Calculated properties

We ran HSE06@PBE on CsInO₂ (cesium indium oxide) (space group P6₃/mmc) and found that its calculated smallest direct gap is 3.597 eV.

We ran HSE06@PBE on InAlPAs (space group P3m1) and found that its calculated smallest direct gap is 1.301 eV.

When Mg0.5Zn0.5O (alloy, P63mc) is measured, the band gap is 4.5 eV (film). We ran HSE06@PBE on ordered Mg₀.₅Zn₀.₅O (space group P3m1) and found that its calculated smallest direct gap is 3.313 eV.

We ran DFT-LDA on a (110)-oriented surface of hafnium orthosilicate (space group I4₁/amd) (7.0 Å film) and found that its calculated smallest direct gap is 3.988 eV.

Measurements on PbCl2 (Pnma) find a band gap of 4.86 eV (probably a direct gap, at an unstated temperature, from optical spectra, on microcrystals embedded in NaCl). We ran GGA-PBE on cotunnite (PbCl2) (space group Pnma) and found that its calculated smallest direct gap is 3.975 eV.

We ran PBE0@PBE on a (112̄0)-oriented surface of PbCdSSe (space group R3m) (10.6 Å film) and found that its calculated smallest direct gap is 3.203 eV.

In the lab, GaAs (F-43m) shows a band gap of 1.4 eV (300 K). When wurtzite gallium(III) arsenide is calculated with GGA-PBE, the calculated smallest direct gap is 0.175 eV.

We ran HSE06@PBE on the (110) surface of Si2N2O (space group Cmc21) (14.2 Å film) and found that its calculated smallest direct gap is 5.463 eV.

We ran PBE+D3(BJ) on a sheet of W2S3Te (space group Pmn21) (2 layers) and found that its calculated smallest direct gap is 0.783 eV.

Experimentally, TaNO (C2/m) has a smallest direct gap of 2.59 eV (powder, optical). When gamma-TaNO is calculated with GGA-PBE, the calculated smallest direct gap is 2.552 eV.

We ran HSEsol on a (112̄0)-oriented surface of AlGaMgO₄ (aluminum gallium magnesium oxide) (space group R3m) (4.8 Å film) and found that its calculated smallest direct gap is 4.297 eV.

In the lab, AgInS2 (chalcopyrite, I-42d) shows a band gap of 1.9 eV. When AgInS2 (space group R-3m) is calculated with HSE06@PBE (remark: doubtful: the step to a band edge, which was taken from another method's bands, may not hold here), the calculated smallest direct gap is 1.090 eV.